monoclinic NiPdPt$_2$Fe$_2$ (#8) by EAM (force field) → polycrystalline shear modulus in the Voigt-Reuss-Hill approximation 53.50 GPa, E$_{Hill}$ 147.5 GPa
monoclinic bismuth monochloride (BiCl) (#12) by r2SCAN+D3(BJ) → atomic volume 31.3 A^3/atom
trigonal magnesium germanium nitride (MgGeN$_2$) (#156) by DFT (PBEsol) → calculated E$_g$^dir 0.235 eV [measured: MgGeN2 (Pna21): band gap 4.28 eV (film, optical transmittance)]
tetragonal Ga$_2$NiRu (#123), +4.5% shear strain between [100] and [001] by DFT-LDA → DOS at the Fermi level 0.350 states/eV per atom, avg. Fermi velocity v$_F$ 5.453 10⁵ m/s, strain energy 7.307 meV atom⁻¹, shear stress τ 4.174 GPa
InPS4 (I-4) by DFT (PBEsol) → static relative permittivity 9.6
trigonal Mo$_3$WSeTe$_7$ (#156), +3% uniaxial strain along [11-20] by rev-vdW-DF2 → unit cell dimension a 3.514 Å, unit-cell parameter c 27.72 Å, crystallographic density D$_x$ 7.947 g/cc, average nearest-neighbour interatomic distance 2.696 Å, shortest bond length from W to its first coordination sphere 2.724 Å, distance from W to its farthest first-shell neighbor 2.746 Å
rhombohedral AgAsS$_2$ (#148), +1% biaxial strain in the (0001) plane by DFT (PBEsol) → strain energy 0.695 meV atom⁻¹, direction-averaged in-plane stress σ$_{ip}$ (positive for tension) 0.568 GPa
Ga5Al3Se8 (P3m1) by PBE+D3(BJ) → atomic volume 24.5 A^3/atom
NaBH4 (P42/nmc) by DFT (PBEsol) → C33 51.23 GPa, C44 10.00 GPa, Poisson's ratio from the Hill-averaged bulk and shear moduli 0.270, longitudinal acoustic velocity (polycrystalline average) 5.827 km s⁻¹, polycrystalline shear wave velocity 3.269 km s⁻¹, Debye temperature Θ$_D$ from the average sound velocity 529.3 K
NbN (Fm-3m) by DFT (PBE) → DOS within ~0.2 eV of E$_F$ 0.504 states/eV per atom
monoclinic ZnCdS$_2$ (#6), +0.75% biaxial strain in the (001) plane by PBE+D3(BJ) → hole effective mass m$_h$* harmonically averaged over directions 0.363 m₀
Pb3CdSn2Te6 (Amm2), -3% biaxial strain in the (100) plane by DFT (PBE) → unit cell dimension a 6.482 Å, unit cell dimension b 6.263 Å, unit-cell parameter c 18.69 Å, crystallographic density D$_x$ 7.604 g/cc, average nearest-neighbour interatomic distance 3.064 Å, shortest bond length from Te to its first coordination sphere 2.975 Å
monoclinic SnHf$_3$Se$_8$ (#12) by DFT-LDA → DOS within ~0.4 eV of E$_F$ 0.264 states/eV per atom
rutile tin dioxide (#136) by PET-OMAD-S (machine-learned potential) → C44 87.45 GPa, Poisson's ratio from the Hill-averaged bulk and shear moduli 0.348, longitudinal acoustic velocity (polycrystalline average) 6.211 km s⁻¹, polycrystalline shear wave velocity 2.995 km s⁻¹, Debye temperature Θ$_D$ from the average sound velocity 435.7 K [measured: C44 103.1 GPa (single crystal, 300 K), Poisson's ratio 0.29 (single crystal, Voigt-Reuss-Hill average of ultrasonic elastic constants), longitudinal speed of sound 6.91 km/s (polycrystal, ultrasonic), transverse speed of sound 3.4 km/s (cassiterite), Debye temperature 563 K (rutile)]
orthorhombic WNbCN (#25) by MS2 → DOS within ~0.2 eV of E$_F$ 0.109 states/eV per atom
orthorhombic Zr$_2$LaCsO$_6$ (#38) by DFT (PBE) → atomic volume 15.0 A^3/atom
CaAlSiH (P3m1) by r2SCAN+rVV10 → calculated E$_g$^dir 1.452 eV
rhombohedral MoAsF (#160), +2.25% uniaxial strain along [1-100] by rVV10 (remark: doubtful) → hole effective mass m$_h$* harmonically averaged over directions 1.830 m₀
monoclinic HfSiC$_2$ (#8) by rVV10 → calculated E$_g$^dir 0.858 eV
Li2RhGa (F-43m) by DFT-LDA → atomic volume 12.5 A^3/atom [measured: volume 13.72 Å³/atom (diffraction)]
monoclinic VMnS$_3$ (#5), on the lattice of MnPS3 by rev-vdW-DF2 → average nearest-neighbour interatomic distance 2.251 Å, mean distance d$_{avg}$ of the 4 nearest atoms from the V site 2.219 Å
monoclinic sulfur (S) (#12) by optB88-vdW → atomic volume 18.6 A^3/atom [measured: S (Fddd): volume 25.76 Å³/atom (298 K, diffraction)]
cubic perovskite BTO, +1.5% uniaxial strain along [110], other dimensions held by DFT (PBE) → calculated electronic band gap 1.76 eV [measured: unstrained BaTiO3 (Pm-3m): band gap 3.41 eV (thermal gap from high-temperature equilibrium conductivity (above 600 C), conductivity minimum vs PO2)]
cubic palladium (Pd) (#225) by r2SCAN meta-GGA → DOS at the Fermi level 2.319 states/eV per atom, avg. Fermi velocity v$_F$ 2.728 10⁵ m/s, polycrystalline shear modulus in the Voigt-Reuss-Hill approximation 40.22 GPa, E$_{Hill}$ 112.5 GPa, C11 212.9 GPa, C12 170.5 GPa [measured: shear modulus 44 GPa (ultrasonic pulse-echo overlap), Young's modulus 124 GPa (in tension), C11 227.1 GPa (single crystal, 300 K), C12 175.2 GPa (280 K)]